DFT results

tungsten trioxide [P2_1/c] by DFT-LDA => volume 12.5 Å³ per atom; vs expt.: WO3 (P4/nmm): volume 13.83 Å³/atom (diffraction)
MoK2Cl4Br2 [I4/mmm] by PET-OMat-S (machine-learned potential) => lowest optical phonon at the zone centre (negative if imaginary) -40.63 cm⁻¹